1. tetragonal RbGaTe$_2$ (I4/mcm): PET-OMAD-S (machine-learned potential) atomic volume 32.8 A^3/atom
2. trigonal Sr$_2$ZnAs$_2$ (P3m1): PBEsol (remark: without LO-TO splitting) highest Γ-point phonon frequency 191 cm-1
3. Mg3Ti4Al (P4/mmm): MACE-MPA-0 (machine-learned potential) (remark: doubtful: it relaxed to a cell whose proportions differ from the given one's by over 8%; without LO-TO splitting) highest Γ-point phonon frequency 294 cm-1
4. orthorhombic PN$_2$F$_5$ (Immm): TASK CBM effective mass 1.79 m_0
5. orthorhombic Co$_5$Pt (Cmmm): r2SCAN+rVV10 density of states N(E) averaged over approximately E$_F$ ± 0.2 eV 0.710 states/eV per atom, spin polarisation near the Fermi level -65.70 %, maximum local spin moment 2.052 Bohr magnetons
6. trigonal In$_3$Al$_3$NP$_5$ (P3m1), 3 GPa: LDA atomic volume 20.0 A^3/atom
7. trigonal Ca$_4$Zn$_4$S$_5$Se$_3$ (P3m1): LDA computed minimum vertical band gap 1.200 eV
8. hexagonal TiClI$_3$ (P6$_3$mc): TASK computed minimum vertical band gap 2.527 eV
9. rhombohedral Al$_3$B$_2$P$_3$As$_2$ (R3m), -1.5% (0001) biaxial strain: HSE06 lowest optical-branch frequency at the BZ center (negative for an imaginary mode) 67.58 cm-1
10. tetragonal IrRuGe$_4$ (P4/mmm): MACE-MPA-0 (machine-learned potential) isotropic shear modulus μ (Hill approximation) 18.11 GPa, Young's modulus E in the Hill approximation 52.06 GPa, c$_{11}$ 169.1 GPa, c$_{12}$ 115.0 GPa, c$_{13}$ 130.1 GPa, c$_{33}$ 160.9 GPa
11. BaMgO2 (P4/mmm): r²SCAN atomic volume 16.7 A^3/atom
12. orthorhombic Sr$_2$Cd$_3$O$_5$ (Immm): PBEsol atomic volume 15.0 A^3/atom
13. CuO (P42/mmc), -0.8% uniaxial strain along [100]: LDA (remark: without LO-TO splitting) highest Γ-point phonon frequency 556 cm-1; vs observed: unstrained CuO (monoclinic (tenorite), C2/c): highest zone-centre phonon = 625 cm⁻¹ (powder, 300 K, Raman spectroscopy)
14. hexagonal LuVN$_2$ (P6$_3$/mmc): PBEsol (remark: without LO-TO splitting) highest Γ-point phonon frequency 705 cm-1
15. Ru4NiPdAl4 (Amm2), -1.5% uniaxial strain along [001]: WC computed E$_g$ 0.00 eV
16. CdAl2GeN4 (I-42m), on the lattice of ZnAl2GeN4: r2SCANh computed minimum vertical band gap 3.768 eV